r²SCAN run on ordered Tl2Sb0.5P0.5Bi (I-4) finished: density of states within about 0.2 eV of the Fermi energy = 0.134 states/eV per atom
r2SCAN+rVV10 run on CrTa5 (C2/m), uniaxially strained by +2% along [001], zero transverse strain finished: density of states within about 0.2 eV of the Fermi energy = 1.143 states/eV per atom, energy relative to the unstrained structure = 5.917 meV atom⁻¹, uniaxial stress (tension positive) = 5.477 GPa
optB88-vdW run on Al3NiIr2Ti3 (P-62m), biaxially strained by +4.5% in the (0001) plane finished: density of states within about 0.2 eV of the Fermi energy = 0.627 states/eV per atom, energy relative to the unstrained structure = 53.37 meV atom⁻¹, mean biaxial stress (tension positive) = 11.42 GPa
PBEsol run on Rh2CuSn (Fm-3m), on the lattice of Rh2CuGe finished: density of states within about 0.2 eV of the Fermi energy = 0.344 states/eV per atom, average Fermi velocity = 5.749 10⁵ m/s
HSE06 run on MoZrN (P4/nmm), at a pressure of 12 GPa finished: density of states within about 0.2 eV of the Fermi energy = 0.303 states/eV per atom
WC run on Au5La (P6/mmm) finished: density of states within about 0.2 eV of the Fermi energy = 0.538 states/eV per atom
r²SCAN run on Pt3MoMg2 (P4/mmm) finished: density of states within about 0.2 eV of the Fermi energy = 0.409 states/eV per atom, Drude plasma energy ħω_p averaged over directions = 5.707 eV, ħω_p,ab = 6.198 eV, Drude plasma frequency for light polarized along c = 4.570 eV, product of resistivity and electron mean free path, averaged over directions = 11.78 10⁻¹⁶ Ω m², bulk resistivity × MFP, basal plane = 10.24 10⁻¹⁶ Ω m²
revTPSS run on ScV5 (Cmmm), on the lattice of ScMo5 finished: density of states within about 0.2 eV of the Fermi energy = 1.579 states/eV per atom
rMS-RPBEl run on LaPt4Zn2 (I4/mmm) finished: density of states within about 0.2 eV of the Fermi energy = 0.516 states/eV per atom
PBEsol run on Heusler AlCo2V finished: density of states within about 0.2 eV of the Fermi energy = 0.537 states/eV per atom, average Fermi velocity = 2.364 10⁵ m/s, spin polarization near the Fermi level = 82.18 %, maximum local spin moment = 0.896 μB; vs measured: ordered moment = 0.92 μB (for Co)
optB88-vdW run on TiMoSi3C5 (P3m1) finished: density of states within about 0.2 eV of the Fermi energy = 0.335 states/eV per atom
LDA run on ZrTi2C3 (Immm), at the lattice parameters of Ti2VC3 finished: density of states within about 0.2 eV of the Fermi energy = 0.134 states/eV per atom
LDA+SOC run on AlTaTiC (P-3m1) finished: density of states within about 0.2 eV of the Fermi energy = 0.289 states/eV per atom
vdW-DF2 run on titanium monotelluride (P-6m2) finished: density of states within about 0.2 eV of the Fermi energy = 0.501 states/eV per atom, average Fermi velocity = 1.641 10⁵ m/s
r²SCAN run on rock-salt gallium telluride, applied [001]–[110] shear of +4.5% finished: density of states within about 0.2 eV of the Fermi energy = 0.402 states/eV per atom, average Fermi velocity = 11.09 10⁵ m/s, energy relative to the unstrained structure = 3.577 meV atom⁻¹, shearing stress = 1.166 GPa
r²SCAN run on Ge3N2 (R-3m) finished: density of states within about 0.2 eV of the Fermi energy = 0.215 states/eV per atom
HSE06 run on ZnLaRu2Ge2 (P4mm), on the lattice of MgLaRu2Ge2 finished: density of states within about 0.2 eV of the Fermi energy = 0.286 states/eV per atom
PBEsol run on GaZn3Ca (I4mm), at the lattice parameters of SrZn3Ga finished: density of states within about 0.2 eV of the Fermi energy = 0.409 states/eV per atom, Drude plasma energy ħω_p averaged over directions = 6.268 eV, ħω_p,ab = 6.036 eV, Drude plasma frequency for light polarized along c = 6.707 eV, product of resistivity and electron mean free path, averaged over directions = 11.03 10⁻¹⁶ Ω m², bulk resistivity × MFP, basal plane = 11.04 10⁻¹⁶ Ω m²
r2SCAN+SOC run on CaLa2Ir (R3m), at 2 GPa finished: density of states within about 0.2 eV of the Fermi energy = 1.034 states/eV per atom, average Fermi velocity = 3.033 10⁵ m/s
PBEsol run on ZrInSeS (R3m) finished: density of states within about 0.2 eV of the Fermi energy = 0.445 states/eV per atom, average Fermi velocity = 4.590 10⁵ m/s, isotropic shear modulus μ (Hill approximation) = 23.66 GPa, Young's modulus (Voigt–Reuss–Hill average) = 60.01 GPa, elastic stiffness constant C11 = 100.9 GPa, elastic stiffness constant C12 = 32.18 GPa
BLYP run on ditungsten nitride (P63/mmc), biaxially strained by -0.8% in the (0001) plane finished: density of states within about 0.2 eV of the Fermi energy = 0.655 states/eV per atom, energy relative to the unstrained structure = 3.248 meV atom⁻¹, mean biaxial stress (tension positive) = -5.176 GPa
OFR2 run on WV4Zr (F-43m), at a pressure of 6 GPa finished: density of states within about 0.2 eV of the Fermi energy = 1.399 states/eV per atom
LDA run on HfTe (P-6m2), at a pressure of 2 GPa finished: density of states within about 0.2 eV of the Fermi energy = 0.118 states/eV per atom
HSE12 run on Cu2Pt2Ba (I4/mmm) finished: density of states within about 0.2 eV of the Fermi energy = 0.220 states/eV per atom